Computed values

Formula	Space group	System	Theory	Remark	Result	experiment
MgSn3O4	No. 8	+1.2% [001] uniaxial strain	SevenNet-l3i5+D3(BJ) (machine-learned potential)	doubtful: it relaxed to a cell whose proportions differ from the given one's by over 8%	energy relative to the unstrained structure -0.801 meV/atom; uniaxial normal stress (compression negative) 0.271 GPa	-
hcp Cd	-	ε_biax = -1.5% in the (0001) plane	DFT (PBEsol)	doubtful: the k-mesh, or the interpolation on it, may be too coarse	cell volume per atom 20.4 A^3/atom	unstrained Cd (P63/mmc): volume = 21.59 Å³/atom (diffraction)
La2Ti2O7 pyrochlore	-	ε_biax = +2% in the (110) plane	HSEsol	-	calculated lowest direct bandgap 4.234 eV	unstrained La2Ti2O7 (P21): optical gap = 4.0 eV
Ba2ZrSnO6	No. 123	-	DFT (PBE)	doubtful	directionally averaged hole effective mass (harmonic mean) 1.127 m_e	-
Sr2AlTaO6	No. 148	-	AM05	-	calculated lowest direct bandgap 3.656 eV	-
Sr2ZrHfO6	No. 25	lattice fixed to that of Sr2ZrTiO6	DFT (PBEsol)	doubtful	directionally averaged hole effective mass (harmonic mean) 1.285 m_e	-
CsCl-type CsBr	-	at a pressure of 1 GPa	GW (G₀W₀@PBE)	-	calculated lowest direct bandgap 6.676 eV	CsBr (Pm-3m) at ambient pressure: band gap = 7.3 eV
BaSr2Hf3O9	No. 123	-	DFT (PBEsol)	-	directionally averaged hole effective mass (harmonic mean) 1.268 m_e	-
AuGaSSe	No. 8	ε_biax = +1% in the (001) plane	r2SCAN+D3(BJ)	-	unit-cell parameter a 10.27 Å; lattice parameter b 4.386 Å; lattice parameter c 3.998 Å; calculated density 6.998 g/cm^3; avg. NN distance rNN 2.394 Å; shortest Ga nearest-neighbour distance 2.337 Å	-
AgCu2Sb	No. 216	at a pressure of 4 GPa	SCAN	-	calculated VBM–CBM gap 0.00 eV	-
NdS	No. 225	-1.2% [001] uniaxial strain	HSE06 hybrid DFT	-	maximum spin magnetic moment on a single atom 3.037 Bohr magnetons	-
TiTaN2	No. 123	ε_biax = +1% in the (001) plane	DFT (PBEsol)	-	cell volume per atom 10.1 A^3/atom	-